First-principles data

rocksalt gallium nitride
functional: DFT (PBE)
speed of sound (shear waves, polycrystal): 4.422 km s⁻¹
ΘD (elastic): 682.2 K
experimental value: GaN (P63mc): transverse speed of sound = 4.444 km/s (single crystal, average of measured single-crystal elastic constants), Debye temperature = 600 K (298 K)

R8 silicon
functional: DFT-LDA
speed of sound (shear waves, polycrystal): 5.003 km s⁻¹
ΘD (elastic): 633.0 K
experimental value: Si (Fd-3m): transverse speed of sound = 5.34 km/s; Si (diamond, Fd-3m): Debye temperature = 658 K (below 4 K)

GaBN2 (P-4m2)
functional: DFT (PBEsol)
speed of sound (shear waves, polycrystal): 5.769 km s⁻¹
ΘD (elastic): 936.7 K

Pt2NiZn (C2/m)
functional: DFT-LDA
speed of sound (shear waves, polycrystal): 2.371 km s⁻¹
ΘD (elastic): 335.6 K

ordered TaSi0.5Ge0.5 (Pmm2)
functional: DFT (PBE)
speed of sound (shear waves, polycrystal): 2.137 km s⁻¹
ΘD (elastic): 281.1 K

Sc3GaAlN5 (Cm)
functional: DFT (PBEsol)
speed of sound (shear waves, polycrystal): 5.353 km s⁻¹
ΘD (elastic): 811.6 K

PdSi (Pmmn)
functional: r2SCAN meta-GGA
speed of sound (shear waves, polycrystal): 2.749 km s⁻¹
ΘD (elastic): 379.2 K

ScInSi2O7 (C2/c)
functional: SevenNet-0 (machine-learned potential)
speed of sound (shear waves, polycrystal): 3.888 km s⁻¹
ΘD (elastic): 564.1 K

ordered Mg0.75Zn0.25O (P4/mmm)
functional: optB88-vdW
speed of sound (shear waves, polycrystal): 5.066 km s⁻¹
ΘD (elastic): 780.2 K

WNb (Cmmm), using the WMo cell parameters
functional: DFT (PBE)
speed of sound (shear waves, polycrystal): 2.665 km s⁻¹
ΘD (elastic): 354.1 K

YP (F-43m)
functional: DFT (PBE)
speed of sound (shear waves, polycrystal): 1.629 km s⁻¹
ΘD (elastic): 175.1 K

SnSi5C6 (P31m)
functional: DFT (PBE)
speed of sound (shear waves, polycrystal): 6.309 km s⁻¹
ΘD (elastic): 921.2 K

Hf2ZrMoN4 (P-6m2), P-6m2 order with 14% unlike pairs
functional: PET-OMAD-S (machine-learned potential)
speed of sound (shear waves, polycrystal): 3.422 km s⁻¹
ΘD (elastic): 505.1 K

bcc niobium
functional: DFT (PBEsol)
remark: doubtful
speed of sound (shear waves, polycrystal): 1.941 km s⁻¹
ΘD (elastic): 252.6 K
experimental value: transverse speed of sound = 2.092 km/s (293 K), Debye temperature = 275 K (bcc, calorimetric, approximate)

LiCrS2 (C2/m)
functional: DFT (PBEsol)
speed of sound (shear waves, polycrystal): 3.631 km s⁻¹
ΘD (elastic): 486.2 K

zincblende Si0.5Ge0.5
functional: SevenNet-l3i5 (machine-learned potential)
speed of sound (shear waves, polycrystal): 3.229 km s⁻¹
ΘD (elastic): 383.2 K